Simulation summary

* A15 V3Au: DFT (LDA) volume 13.5 Å³ per atom; vs expt.: V3Au (Pm-3m): volume = 15.57 Å³/atom (diffraction)
* Fr2LuInI6 in Fm-3m: DFT-PBEsol volume 47.2 Å³ per atom
* MgHfO3 in R-3: r²SCAN+D3(BJ) volume 11.4 Å³ per atom
* ordered Ga0.6Al0.4N in I-4m2: DFT-HSE06 volume 11.0 Å³ per atom
* Zr2AuGa in I4/mmm: DFT (LDA) volume 18.0 Å³ per atom
* MgHg2Zn3Te6 in P3m1: r²SCANh volume 31.5 Å³ per atom
* MnFe2 in Cmcm, (100)-plane biaxial strain: -2.4%: MEAM (force field) volume 11.7 Å³ per atom
* MgBe4S2Se3 in R3m: PET-OMAD-S+D3(BJ) (machine-learned potential) volume 16.8 Å³ per atom